Computed values

Sr$_{2}$Re$_{2}$O$_{9}$ (P4/nmm) was studied in DFT-PBEsol, where its volume equals 14.9 Å³/atom.
Within r2SCAN+rVV10, LaInBiSb (C2/m) is found to have a volume of 30.4 Å³/atom.
Within DFT-r2SCAN, ZnBe15O16 (P3m1) is found to have a volume of 7.1 Å³/atom.
PbLa$_{2}$Te$_{4}$ (I-42d) was studied in DFT-r2SCAN, where its volume equals 33.4 Å³/atom.
Within DFT-HSE06, GaTaN2 (R3m) is found to have a volume of 11.0 Å³/atom.
Within DFT-r2SCAN, Pb$_{2}$Bi$_{2}$O$_{7}$ (Cc) is found to have a volume of 15.8 Å³/atom.
SrSm$_{2}$Se$_{4}$ (I-42d) was studied in HSEsol, where its volume equals 24.7 Å³/atom.
Within DFT-HSE06, NaAgSb$_{2}$ (C222$_{1}$) is found to have a volume of 28.0 Å³/atom.
Within DFT-r2SCAN, TiNF (Pmn2$_{1}$) (spin-unpolarized) is found to have a volume of 11.4 Å³/atom.
Li$_{4}$ON$_{2}$ (Imm2) was studied in DFT-r2SCAN, where its volume equals 9.3 Å³/atom.
Within r2SCAN+rVV10, BeIrSbSe2 (Pca21) is found to have a volume of 18.8 Å³/atom.
In experiments on PbS (Fm-3m), the volume is 25.98 Å³/atom (200 K, diffraction). galena (PbS) was studied in r2SCAN+rVV10, where its volume equals 26.3 Å³/atom.
Co$_{2}$Sn$_{3}$Te$_{3}$ (R-3) was studied in DFT-r2SCAN, where its volume equals 24.0 Å³/atom.
LiNiPtSb (P4/nmm) was studied in DFT-PBEsol, where its volume equals 14.2 Å³/atom.
Within DFT-r2SCAN, HoScS$_{3}$ (Pnma) is found to have a volume of 21.1 Å³/atom.
Li$_{2}$Ca$_{6}$Sc$_{4}$O$_{11}$ (R-3m) was studied in DFT-r2SCAN, where its volume equals 13.1 Å³/atom.
Within DFT-PBEsol, HfP (P-6m2) is found to have a volume of 17.9 Å³/atom.
Se$_{5}$S (C2) was studied in r2SCAN+D4, where its volume equals 27.1 Å³/atom.
Within r2SCAN+rVV10, MgAs2Cl2 (P-3m1) is found to have a volume of 24.0 Å³/atom.
Within HSEsol, BaYTiN$_{3}$ (C2/c) is found to have a volume of 15.2 Å³/atom.
Within DFT-r2SCAN, NbNiGe (Pnma) (spin-unpolarized) is found to have a volume of 14.1 Å³/atom.
Within r2SCAN+U, Ni$_{7}$O$_{8}$ (C2/m) is found to have a volume of 9.5 Å³/atom.
Within DFT-r2SCAN, Cd2SeS (I-42d) is found to have a volume of 27.1 Å³/atom.
Within DFT-r2SCAN, AgHg$_{2}$AlTe$_{4}$ (I-4) is found to have a volume of 33.0 Å³/atom.